{"formula": "AlScGaInO₆", "sg": "No. 146", "case": "ε_[0001] = -1.5%, uniaxial", "xc": "MACE-MPA-0 (machine-learned potential)", "volume [Å³/atom]": 10.8}
{"formula": "beta-tin germanium", "xc": "vdW-DF-cx", "volume [Å³/atom]": 19.4, "experiment": "Ge (Fd-3m): volume = 22.64 Å³/atom (298 K, diffraction)"}
{"formula": "RbAsF₆ (rubidium hexafluoroarsenate)", "sg": "No. 148", "xc": "DFT-r2SCAN", "remark": "doubtful: two programs disagree under PBEsol", "volume [Å³/atom]": 15.0}
{"formula": "SnZrBa₂O₆", "sg": "No. 123", "case": "ε_biax = -2.4% in the (001) plane", "xc": "rigid-ion Morse (force field)", "volume [Å³/atom]": 13.9}
{"formula": "SnGe₂O₆", "sg": "No. 21", "xc": "SevenNet-l3i5 (machine-learned potential)", "volume [Å³/atom]": 18.7}
{"formula": "ordered In₀.₅Ga₀.₅Se", "sg": "No. 160", "xc": "PBE+D3(BJ)", "volume [Å³/atom]": 26.6}
{"formula": "ordered CuIn₀.₅Ga₀.₅O₂", "sg": "No. 10", "xc": "DFT (LDA)", "volume [Å³/atom]": 11.9}
{"formula": "Sc3InN4", "sg": "Cmmm", "case": "+2.4% biaxial strain in the (001) plane", "xc": "DFT (LDA)", "volume [Å³/atom]": 11.7}
{"formula": "ScBN₂", "sg": "No. 123", "xc": "DFT-PBE", "volume [Å³/atom]": 9.4}
{"formula": "ordered Mg₀.₅Zn₀.₅HfO₃", "sg": "No. 146", "case": "at 6 GPa", "xc": "PET-OMAD-S (machine-learned potential)", "volume [Å³/atom]": 11.0}
{"formula": "Ni3Ag3Sn2", "sg": "Pmm2", "case": "-1% biaxial strain in the (010) plane", "xc": "DFT-PBEsol", "volume [Å³/atom]": 15.1}
{"formula": "ordered Cd₀.₅Zn₀.₅SiO₃", "sg": "No. 146", "xc": "PET-OMAD-S (machine-learned potential)", "volume [Å³/atom]": 9.8}
{"formula": "RuSeTe", "sg": "No. 31", "xc": "DFT-PBE", "volume [Å³/atom]": 21.0}
{"formula": "ordered Hf₀.₅Zr₀.₅C", "sg": "No. 227", "xc": "PET-MAD-S 1.6 (machine-learned potential)", "volume [Å³/atom]": 12.8}
{"formula": "tetragonal germanium dioxide", "xc": "DFT-PBEsol", "volume [Å³/atom]": 9.4, "experiment": "volume = 9.20 Å³/atom (diffraction)"}
{"formula": "NiAs-type MoN", "sg": "P63/mmc", "case": "+1.5% biaxial strain in the (0001) plane", "xc": "PET-OMat-S (machine-learned potential)", "volume [Å³/atom]": 10.3, "experiment": "unstrained MoN (P63mc): volume = 10.01 Å³/atom (diffraction)"}